We ran GGA-PBEsol on HfZr<sub>2</sub>NbO<sub>8</sub> in P2/m, no. 10 and found that its atomic volume is 10.6 Å³ per atom.
We ran GGA-PBEsol on InAlPSb in R3m, no. 160 (-1.2% (0001) biaxial strain) and found that its elastic strain energy is 2.671 meV atom⁻¹ and its average in-plane normal stress (+ tensile, − compressive) is -1.270 GPa.
We ran GGA-PBE on Na<sub>4</sub>Au<sub>2</sub>SbAs in Amm2, no. 38 (+0.75% (100) biaxial strain) and found that its first-shell Au bond distance (max.) is 2.975 Å and its lattice strain perpendicular to the (100) planes is -0.594 %.
We ran GGA-PBEsol on alpha-Ga2O3 in R-3c (-0.75% uniaxial strain along [1-100]) (remark: doubtful) and found that its harmonic mean of the directional hole effective masses is 1.329 mₑ.
We ran GGA-PBEsol on zinc-blende MgSe in F-43m and found that its calculated VBM–CBM gap is 2.52 eV. As measured, it has a band gap of 4.05 eV (zinc blende, 300 K).
When ordered Sr<sub>0.5</sub>Ca<sub>0.5</sub>O in P-6m2, no. 187 is calculated with rigid-ion Morse (force field), the atomic volume is 15.3 Å³ per atom.
We ran r²SCAN on an ultrathin sheet of ordered W<sub>0.25</sub>Mo<sub>0.75</sub>O<sub>3</sub> (remark: doubtful) and found that its ionization energy is 8.94 eV.
We ran SevenNet-l3i5 (machine-learned potential) on Sn<sub>2</sub>CGe in Cm, no. 8 (remark: without LO-TO splitting) and found that its ω<sub>max</sub>(Γ) is 471 1/cm.
When BaZrO2Cl2 in P4mm is calculated with GGA-PBEsol, the calculated E<sub>g</sub> (direct) is 1.801 eV.
When BaSr<sub>2</sub>MgGe<sub>2</sub>O<sub>8</sub> in P-3m1, no. 164 (-4.5% (0001) biaxial strain) is calculated with r2SCANh, the calculated VBM–CBM gap is 5.47 eV.
We ran GGA-PBEsol on ZrRuN<sub>2</sub> in P-3m1, no. 164 and found that its crystallographic density D<sub>x</sub> is 8.496 g/cm³, its mean nearest-neighbour (NN) spacing is 2.184 Å, its a-axis length is 3.005 Å, its lattice constant c is 5.505 Å and its Ru-site bond length averaged over the 6 nearest neighbours is 2.153 Å.
We ran LDA on Na<sub>6</sub>AsPO<sub>8</sub> in P23, no. 195 (remark: doubtful: it includes the strain energy of another functional's geometry) and found that its ΔH<sub>f</sub> is -2.13 eV atom⁻¹.
We ran GGA-PBE on Nd<sub>2</sub>Cu<sub>9</sub>Fe<sub>3</sub>P<sub>7</sub> in P-6, no. 174 and found that its a-axis length is 9.456 Å and its lattice constant c is 3.863 Å.
When AlTaO<sub>4</sub> (aluminum tantalate) in C2/m, no. 12 (+1.5% equibiaxial strain in (001), other strain components zero) is calculated with PET-MAD-S 1.6+D3(BJ) (machine-learned potential), the elastic strain energy is 7.392 meV atom⁻¹ and the average in-plane normal stress (+ tensile, − compressive) is 6.519 GPa.
We ran rigid-ion Morse (force field) on ordered Mg<sub>0.4</sub>Zn<sub>0.6</sub>O in Cm, no. 8 (+3% shear, axes [010] and [001]) and found that its elastic strain energy is 0.992 meV atom⁻¹ and its τ is 0.896 GPa.
When LiSr<sub>3</sub>NbO<sub>6</sub> in R-3c, no. 167 is calculated with SevenNet-l3i5 (machine-learned potential), the bulk modulus B<sub>0</sub> is 90 GPa.
We ran GGA-PBE on Hf2IrAgSn2 in R3m (+1.6% uniaxial strain along [1-100]) and found that its harmonic mean of the directional hole effective masses is 0.403 mₑ.
We ran GGA-PBEsol on gamma-titanium aluminide (+2.4% (100) biaxial strain) and found that its lattice constant c is 4.138 Å, its crystallographic density D<sub>x</sub> is 3.820 g/cm³, its mean nearest-neighbour (NN) spacing is 2.749 Å, its minimum first-shell distance around Ti is 2.749 Å, its first-shell Ti bond distance (max.) is 2.866 Å and its lattice strain perpendicular to the (100) planes is -1.583 %. In the lab, TiAl (tetragonal P4/mmm) shows a = 2.826, c = 4.074 Å (phase in multiphase Dy-doped Ti-Al alloy, XRD Rietveld refinement). In the lab, unstrained TiAl (γ, L1_0, P4/mmm) shows a density of 3.837 g/cm³.
When EuBaTi<sub>2</sub>O<sub>6</sub> in P4/mmm, no. 123 is calculated with MACE-MPA-0 (machine-learned potential), the G<sub>VRH</sub> is 95.62 GPa, the E<sub>VRH</sub> is 242.7 GPa, the elastic stiffness c11 is 296.3 GPa, the elastic stiffness c12 is 119.0 GPa, the elastic stiffness c13 is 109.8 GPa and the elastic stiffness c33 is 306.1 GPa.
We ran B3PW91 on SnSSe in P21/m (+1.6% biaxial strain in the (100) plane) and found that its calculated VBM–CBM gap is 1.68 eV. In the lab, SnSSe (alloy, P-3m1) shows a band gap of 1.59 eV (nanostructure, diffuse reflectance).
When Al<sub>3</sub>Sn in P6<sub>3</sub>/mmc, no. 194 is calculated with LDA, the atomic volume is 18.7 Å³ per atom.
When PtPdSi2 in Pmn21 is calculated with BLYP, the density of states N(E) averaged over approximately E<sub>F</sub> ± 0.2 eV is 0.272 states/eV per atom.
We ran vdW-DF-cx on ScBi<sub>2</sub>FeO<sub>6</sub> in C2/m, no. 12 and found that its density of states N(E) averaged over approximately E<sub>F</sub> ± 0.2 eV is 0.477 states/eV per atom, its near-E<sub>F</sub> spin polarization is -76.98 % and its highest spin magnetic moment among all atomic sites is 2.243 Bohr magnetons.
We ran GGA-PBEsol on 27R-silicon carbide (+2% strain along [1-100], no Poisson relaxation) and found that its harmonic mean of the directional hole effective masses is 0.571 mₑ, its elastic strain energy is 6.186 meV atom⁻¹ and its uniaxial stress (+ tensile, − compressive) is 9.533 GPa. Experiment gives unstrained SiC (4H, P63mc) a hole mass of 1 m_e (300 K).
When NbAg in R-3m is calculated with PET-OMAD-S (machine-learned potential), the relative total energy (Cmmm phase taken as zero) is 27.54 meV atom⁻¹.
When rutile-type iridium oxide is calculated with revPBE, the density of states N(E) averaged over approximately E<sub>F</sub> ± 0.2 eV is 0.517 states/eV per atom.
When Hf<sub>2</sub>AuCuSi<sub>4</sub> in P-4m2, no. 115 is calculated with PET-MAD-S 1.6 (machine-learned potential), the lowest optical phonon frequency at Γ (imaginary shown as negative) is 87.24 1/cm.
When LaB<sub>3</sub>C<sub>3</sub> in R3m, no. 160 is calculated with r²SCAN, the density of states N(E) averaged over approximately E<sub>F</sub> ± 0.2 eV is 0.173 states/eV per atom.
We ran GGA-PBEsol on an ultrathin sheet of TaWS<sub>2</sub>Se<sub>2</sub> (uniaxially strained in-plane by +0.8%, normal to a shortest lattice vector) and found that its density of states N(E) averaged over approximately E<sub>F</sub> ± 0.2 eV is 0.474 states/eV per atom, its elastic strain energy is 0.524 meV atom⁻¹ and its uniaxial stress (tension positive) is 0.888 N/m.
When PtFe in R-3m, no. 166 is calculated with GGA-PBEsol, the net spin moment is 1.56 μB per atom. In experiments on PtFe (P4/mmm), the saturation moment per atom is 1.7 μB (magnetization).
When NaFeO2 in C2/m (+0.5% biaxial strain in the (100) plane) is calculated with GGA-PBE, the highest spin magnetic moment among all atomic sites is 3.812 Bohr magnetons, the elastic strain energy is 0.267 meV atom⁻¹ and the average in-plane normal stress (+ tensile, − compressive) is 1.005 GPa. When unstrained NaFeO2 (β, Pna21) is measured, the ordered moment is 4.2 μB (for Fe, 290 K).
When Ti4NiAl11 in P4mm is calculated with GGA-PBE, the a-axis length is 3.897 Å and the lattice constant c is 16.31 Å.